Simulation summary

With PBEsol, we obtain for Cr₂Ti [Fd3̄m] a near-Fermi-level density of states (DOS, window half-width ≈ 0.2 eV) of 0.544 states/eV per atom.

With r2SCAN+D4, we obtain for CuF₆Li₂Mg [P4/mmm] a near-Fermi-level density of states (DOS, window half-width ≈ 0.2 eV) of 0.113 states/eV per atom, a near-EF spin polarization of -100 % and a largest atomic spin magnetic moment of 0.773 μ_B.

With HSE03, we obtain for AlN₄RuTi₂ [P6̄m2] a near-Fermi-level density of states (DOS, window half-width ≈ 0.2 eV) of 0.319 states/eV per atom.

With rSCAN, we obtain for Heusler Co₂SnTi [Fm3̄m] ((110) biaxial strain, ε = +3%) a near-Fermi-level density of states (DOS, window half-width ≈ 0.2 eV) of 0.224 states/eV per atom, a ⟨vF⟩ of 4.303 10⁵ m/s, a near-EF spin polarization of 97.97 % and a largest atomic spin magnetic moment of 1.223 μ_B. In the lab, unstrained Co2SnTi (Fm-3m) shows an ordered moment of 1.03 μB (for Co, Moment per Co).

With HSE06, we obtain for CoNi₂PtRu₂ [P4mm] (lattice parameters set to Fe₂CoPtNi₂ values) a near-Fermi-level density of states (DOS, window half-width ≈ 0.2 eV) of 0.576 states/eV per atom, a near-EF spin polarization of 11.78 % and a largest atomic spin magnetic moment of 2.088 μ_B.

Calculations on CuF₆GaIn [P312] with SCAN (remark: doubtful: a missing or small moment may come from starting with too little spin, or none) yield a near-Fermi-level density of states (DOS, window half-width ≈ 0.2 eV) of 0.393 states/eV per atom.

With optB86b-vdW, we obtain for Ge₂HgS₂Te [P3̄m1] (at a pressure of 3 GPa) a near-Fermi-level density of states (DOS, window half-width ≈ 0.2 eV) of 0.199 states/eV per atom.

With PBEsol, we obtain for Hf₂N [I4₁/amd] a near-Fermi-level density of states (DOS, window half-width ≈ 0.2 eV) of 0.409 states/eV per atom.

With r²SCAN, we obtain for IrNbSi [Imma] (lattice parameters set to NbNiSi values) a near-Fermi-level density of states (DOS, window half-width ≈ 0.2 eV) of 0.530 states/eV per atom.

Calculations on C₂In₂VZr₃ [P3m1] with PBEsol yield a near-Fermi-level density of states (DOS, window half-width ≈ 0.2 eV) of 0.391 states/eV per atom, a VRH shear modulus G of 90.03 GPa, a Young's modulus E in the Hill approximation of 220.3 GPa, a second-order elastic constant C11 of 262.4 GPa, a second-order elastic constant C12 of 70.76 GPa and a second-order elastic constant C13 of 71.86 GPa.

With SCAN+rVV10, we obtain for Hf3Pd [Pm-3n] a near-Fermi-level density of states (DOS, window half-width ≈ 0.2 eV) of 1.085 states/eV per atom.

Calculations on AgAlSr [P6̄2m] with r2SCAN+SOC yield a near-Fermi-level density of states (DOS, window half-width ≈ 0.2 eV) of 0.518 states/eV per atom.

Calculations on C₃Hf₂NV₂ [R3̄m] with vdW-DF2 yield a near-Fermi-level density of states (DOS, window half-width ≈ 0.2 eV) of 0.332 states/eV per atom.

Calculations on SiTa₈ [I4/mmm] with MS-B86bl yield a near-Fermi-level density of states (DOS, window half-width ≈ 0.2 eV) of 0.877 states/eV per atom.

With LAK, we obtain for LaMnSb₂ [P4/nmm] a near-Fermi-level density of states (DOS, window half-width ≈ 0.2 eV) of 0.644 states/eV per atom and a largest atomic spin magnetic moment of 4.047 μ_B.

Calculations on AsLu₄PSb₂ [P2/m] with r²SCAN yield a near-Fermi-level density of states (DOS, window half-width ≈ 0.2 eV) of 0.121 states/eV per atom.

With LDA, we obtain for Mg3Lu4Al [P4/mmm] (+2.4% biaxial strain in the (001) plane, other dimensions held) a near-Fermi-level density of states (DOS, window half-width ≈ 0.2 eV) of 0.887 states/eV per atom.

Calculations on AlNi [C2/m] with PBEsol yield a near-Fermi-level density of states (DOS, window half-width ≈ 0.2 eV) of 0.402 states/eV per atom.

Calculations on Ba₂CuO₆W [I4/mmm] ((001) biaxial strain, ε = +2%) with BEEF-vdW yield a near-Fermi-level density of states (DOS, window half-width ≈ 0.2 eV) of 0.172 states/eV per atom, a near-EF spin polarization of -79.46 % and a largest atomic spin magnetic moment of 0.613 μ_B.

With r²SCAN, we obtain for CoSn₂ [I4/mcm] a near-Fermi-level density of states (DOS, window half-width ≈ 0.2 eV) of 0.452 states/eV per atom.

With v2-sregTM, we obtain for Ca₂InLaSi [I4mm] ((001) biaxial strain, ε = -0.5%) a near-Fermi-level density of states (DOS, window half-width ≈ 0.2 eV) of 0.994 states/eV per atom.

Calculations on Au₃BiO₆ [Cmmm] with r²SCAN yield a near-Fermi-level density of states (DOS, window half-width ≈ 0.2 eV) of 0.489 states/eV per atom.

With optB86b-vdW, we obtain for Mn4CoPtNi4 [P4/m] (+1% biaxial strain in the (001) plane) (remark: not the ground state) a near-Fermi-level density of states (DOS, window half-width ≈ 0.2 eV) of 1.021 states/eV per atom, a near-EF spin polarization of 29.23 % and a largest atomic spin magnetic moment of 3.009 μ_B.

With OFR2, we obtain for B₂Nb₃ [P4/mbm] (+2% strain applied along the [110] axis) a near-Fermi-level density of states (DOS, window half-width ≈ 0.2 eV) of 0.271 states/eV per atom.